K2FrH3 (space group P-3m1) was studied in HSE06, where its V/N equals 27 Å^3/atom.

Ni2B (space group I4/mcm) was studied in PBEsol, where its V/N equals 8 Å^3/atom. In experiments on Ni2B (I4/mcm), the volume is 8.82 Å³/atom (diffraction).

Al5Co4Ta (space group P4/mmm) was studied in PET-OMat-S (machine-learned potential), where its V/N equals 13 Å^3/atom.

Within PBEsol, In2Ni12VNb (space group I4/mmm) is found to have a V/N of 12 Å^3/atom.

Co2Ni (space group I4/mmm) was studied in PBEsol, where its V/N equals 10 Å^3/atom.

Cu3CaGe4O12 (space group Im-3) was studied in HSE06, where its V/N equals 9 Å^3/atom.

Within PET-OMAD-S (machine-learned potential), Al2CuPd6 (space group Fmmm) is found to have a V/N of 14 Å^3/atom.

Within PBEsol, HfZrO (space group P3m1) is found to have a V/N of 15 Å^3/atom.

Within PBEsol, VIr3 (space group Pm-3m) is found to have a V/N of 14 Å^3/atom. In the lab, it shows a volume of 13.83 Å³/atom (diffraction).

Within PET-MAD-S 1.6 (machine-learned potential), LiNaFrP (space group Pmn21) is found to have a V/N of 29 Å^3/atom.

HfTiNi2SiGe (space group Cm) was studied in r2SCAN, where its V/N equals 15 Å^3/atom.

ZnNi5Pt6 (space group Immm) was studied in PET-OMat-S (machine-learned potential), where its V/N equals 14 Å^3/atom.